Computed values

[PBE+D3] cubic AlN (space group F4̄3m, #216), substitutional Cd impurity at the Al site, substitution level 1/27 (remark: doubtful: a missing or small moment may come from starting with too little spin, or none): total spin magnetic moment of the cell = 0.000 Bohr magnetons, largest local magnetic moment (spin contribution) = 0.000 Bohr magnetons
[PET-OMat-S (machine-learned potential)] RbSn₂AsBr₂ (space group P6̄m2, #187), neutral vacancy on the Sn sublattice, 24-atom supercell, referenced to the pure elements: defect formation energy = 0.4 eV
[PBEsol+D3] ZnGeCl6 (space group C2) (remark: doubtful): harmonic mean of the directional hole effective masses = 1.889 m_0
[PBEsol0] spinel MgGa₂O₄, neutral native O interstitial, supercell size: 28 atoms: calculated max. energy gap near E_F = 4.980 eV, calculated gap between the highest occupied and lowest unoccupied levels = 4.980 eV
[PET-MAD-S 1.6 (machine-learned potential)] AgAl (space group P2/m, #10), (100) surface, 13.5 Å slab: surface energy σ = 1.1 J/m2
[PBE] B2 CoAl (space group Pm3̄m, #221): cell volume per atom = 12 A^3/atom
[MEAM (force field)] hcp Pd, (101̄0) surface, 9.4 Å slab: surface energy σ = 1.4 J/m2 [experiment: Pd (fcc, Fm-3m): mean surface energy = 2.1 J/m²]
[PBE] Si₃Ge₃N₈ (space group C2, #5): Ge–neighbour distance averaged over the 4 closest atoms = 1.860 Å, Si–neighbour distance averaged over the 4 closest atoms = 1.759 Å
[PET-OMat-S (machine-learned potential)] YSc₂N₃ (space group P3̄m1, #164), (101̄0) surface, 8.5 Å slab: surface energy σ = 2.7 J/m2
[PW91] CdZnSe₂ (space group P3m1, #156), (112̄0) surface, 4.1 Å slab: EA = 3.6 eV
[LDA] SiO2 (space group Cc), (010) surface, 8.7 Å film: VBM depth below vacuum = 6.9 eV [experiment: SiO2 (amorphous): ionisation energy = 9.4 eV]
[PET-OMat-S (machine-learned potential)] Li₉Si₄ (space group P6₃/mmc, #194): G_Hill = 29.60 GPa, Young's modulus (Voigt–Reuss–Hill average) = 70.71 GPa, stiffness matrix element C11 = 80.64 GPa, stiffness matrix element C12 = 31.87 GPa, stiffness matrix element C13 = -0.77 GPa, stiffness matrix element C33 = 125.5 GPa
[HSE06+D3(BJ)] H4NF (space group P63mc): calculated max. energy gap near E_F = 8.023 eV, calculated gap between the highest occupied and lowest unoccupied levels = 8.023 eV
[HSE06] TiS₂, 2D sheet: calculated max. energy gap near E_F = 0.496 eV, calculated gap between the highest occupied and lowest unoccupied levels = 0.496 eV
[PBEsol] Nb₂AsP (space group Imm2, #44): softest optical mode frequency at q = 0 (negative if unstable) = 159.8 cm^-1
[r2SCAN] InGa₂AlO₆ (space group R3, #146), substitutional Si impurity at the Ga site (site 2 of 2), substitution level 1/8 (remark: doubtful: it includes the strain energy of another functional's geometry): ΔE_sub = -0.1 eV
[PBE+D3(BJ)] beta-InSe (space group P63/mmc), under -4.5% of biaxial strain in the (0001) plane: calculated max. energy gap near E_F = 1.137 eV, calculated gap between the highest occupied and lowest unoccupied levels = 1.137 eV [experiment: InSe (P63/mmc): band gap = 1.34 eV (as the energy of the lowest free exciton, at 17 K, by optical absorption, on a single crystal)]
[PET-OMat-S (machine-learned potential)] Co₂Ni₂AlIn₃ (space group I4mm, #107): heat of formation = -0.1 eV atom⁻¹
[r2SCAN] HfSiC₂ (space group R3m, #160), (112̄0) surface, 8.2 Å slab: EA = 2.9 eV
[MACE-MPA-0 (machine-learned potential)] IrNi₂CuPtAl₅ (space group Cm, #8): G_Hill = 64.25 GPa, Young's modulus (Voigt–Reuss–Hill average) = 167.2 GPa, maximum zone-centre vibrational frequency of the computational cell = 348.3 cm^-1, energy of mixing ΔE_mix (reference states: IrNi₂Cu₂Al₅ and IrNi₂Pt₂Al₅, both in space group Cm) = 9.327 meV per atom, ν_H = 0.301, v_L (polycrystal) = 5.282 km s⁻¹
[PBEsol] hexagonal Na₃Bi (space group P6₃/mmc, #194), (101̄0) surface, 4.7 Å slab: average nearest-neighbour interatomic distance = 2.911 Å, film thickness (nucleus to nucleus) = 3.115 Å, separation of the closest pair of atoms = 2.839 Å
[PBE] PdPtTe2 (space group P-3m1), (11-20) surface, 10.5 Å film: work function = 4.6 eV
[SevenNet-l3i5 (machine-learned potential)] Si2CGe (space group Cm), neutral Si-on-C antisite (site 3 of 3), 36-atom cell, from the pure elements (remark: doubtful: it relaxed to a cell whose proportions differ from the given one's by over 8%): defect formation energy = 0.5 eV
[WC] rock-salt HfN (space group Fm-3m): D(E) averaged from about 0.4 eV below to about 0.4 eV above E_F = 0.299 states/eV per atom, G_Hill = 163.8 GPa, Young's modulus (Voigt–Reuss–Hill average) = 412.7 GPa, stiffness matrix element C11 = 614.0 GPa, stiffness matrix element C12 = 122.8 GPa, stiffness matrix element C44 = 124.2 GPa [experiment: shear modulus = 202 GPa (cubic), Young's modulus = 464 GPa (NaCl type), C11 = 679 GPa (295 K, neutron scattering), C12 = 119 GPa (295 K, neutron scattering), C44 = 150 GPa (295 K, neutron scattering)]